[r2SCAN] ZrV4Mo [#216]: V–V nearest-neighbor distance = 2.52 Å, Zr–V nearest-neighbor distance = 2.96 Å, V–Mo nearest-neighbor distance = 2.97 Å
[r2SCAN] VCoRu2 [#123]: electric field gradient Vzz at V = -0.68 ×10²¹ V/m², V quadrupolar asymmetry parameter ηQ = 0.12, abs(CQ) for V = 0.850 MHz, highest zero-field quadrupole resonance frequency of the V nuclei = 0.182 MHz, electric field gradient Vzz at Co = 2.83 ×10²¹ V/m², Co quadrupolar asymmetry parameter ηQ = 0.09
[HSE06] RbGaUBr6 [#163]: maximum absolute local magnetic moment on U (atomic-sphere integration) = 1.95 μB
[r2SCAN] GeAs2O4 [#14]: As 4p PDOS per atom integrated over occupied states = 1.7, occupied As 4p band centre relative to the VBM = -4.50 eV, O 2p PDOS per atom integrated over occupied states = 4.9, occupied O 2p band centre relative to the VBM = -4.12 eV
[r2SCAN+rVV10] MgTe [#83]: volume per atom = 42.8 A^3/atom [experimental value: MgTe (P63mc): volume 33.00 Å³/atom (diffraction)]
[r2SCAN+rVV10] RbKGeS3 [#12]: Ge 4p PDOS per atom integrated over occupied states = 2.2, S 3p PDOS per atom integrated over occupied states = 4.9, occupied S 3p band centre relative to the VBM = -1.42 eV
[r2SCAN] Sr2Pd4SnGe3 [#115]: formation energy = -0.71 eV per atom
[r2SCAN] Pt5AgP2 [#71]: Pt–P nearest-neighbor distance = 2.24 Å, Pt–Ag nearest-neighbor distance = 2.96 Å